cubic Mn₂RuIn (space group F4̄3m) by PBEsol → net magnetic moment 0.3 μB/atom
cubic BaSrScFeO₆ (space group F4̄3m) by WC → net magnetic moment 0.3 μB/atom
tetragonal MgCr₂Pd₉ (space group I4/mmm) by r2SCAN (remark: not the ground state) → net magnetic moment 0.5 μB/atom
tetrataenite (FeNi), +2.4% uniaxial strain along [001], other dimensions held by r2SCAN → net magnetic moment 1.7 μB/atom; vs experimental value: unstrained Fe0.5Ni0.5 (alloy, Fm-3m): saturation moment per atom = 1.56 μB (single crystal, 300 K, disordered, volume magnetization)
orthorhombic Fe₈Au (space group Immm), spins ferromagnetic by MS-PBEl → net magnetic moment 2.3 μB/atom
Fe2CoGe (space group F-43m), +2% uniaxial strain along [001], other dimensions held by r2SCAN → net magnetic moment 1.5 μB/atom; vs experimental value: unstrained Fe2CoGe (F-43m): saturation moment per atom = 1.25 μB (polycrystal, 5 K, SQUID magnetometry at 5 T)
tetragonal La₂MnPt₃As₄ (space group P4̄m2), spins alternating (001) planes by r2SCAN → net magnetic moment 0.0 μB/atom
tetragonal CaCoNiGe₂ (space group I4̄m2), -2% biaxial strain in the (001) plane by r2SCAN → net magnetic moment 0.2 μB/atom
cubic MoMn₂Ga (space group Fm3̄m) by r2SCAN+SOC (remark: doubtful) → net magnetic moment 1.4 μB/atom
mu-Nb6Co7 (space group R-3m), at 15 GPa by PBEsol → net magnetic moment 0.0 μB/atom
monoclinic VSn₃Se₈ (space group P2/m) by HSE06 → net magnetic moment 0.1 μB/atom
trigonal RuCo₂NiAl₂ (space group P3m1), at 7.5 GPa by r2SCAN → net magnetic moment 0.4 μB/atom
tetragonal Rh₅Ni₃ (space group I4̄m2) by HSEsol → net magnetic moment 1.0 μB/atom
Ti2Cu3 (space group I4/mmm) by PBEsol → net magnetic moment 0.2 μB/atom
PuSe2 (space group P4/nmm), +1.5% biaxial strain in the (001) plane by PBEsol+SOC → net magnetic moment 1.5 μB/atom
tetragonal Fe₅CoRh₂ (space group I4/mmm), -1.5% biaxial strain in the (001) plane by rMS-RPBEl → net magnetic moment 2.3 μB/atom
triclinic C₂₀H₁₆Br₄FeS₈Se₈ (space group P1̄), +1% uniaxial strain along [010], other dimensions held by r2SCAN+D3(BJ) → net magnetic moment 0.1 μB/atom
tetragonal BaMn₂As₂O (space group P4/mmm), spins parallel by HSE06 → net magnetic moment 1.5 μB/atom
hexagonal MnAl₆Sn₂ (space group P6̄2m) by WC → net magnetic moment 0.1 μB/atom
monoclinic FeCo₆Pt₇ (space group C2/m), +1% biaxial strain in the (001) plane by PBEsol → net magnetic moment 1.2 μB/atom
MnCoSe2 (space group P-4m2) by r2SCAN+SOC → net magnetic moment 1.4 μB/atom
rhombohedral SrV₃Mn₄O₁₂ (space group R3̄) by r2SCAN → net magnetic moment 1.1 μB/atom
MnAuLi (space group I4mm), spins up-up-down by PBEsol → net magnetic moment 0.4 μB/atom
tetragonal Mn₂FeCoC₄ (space group I4̄), -3.6% uniaxial strain along [001] by SOGGA → net magnetic moment 0.1 μB/atom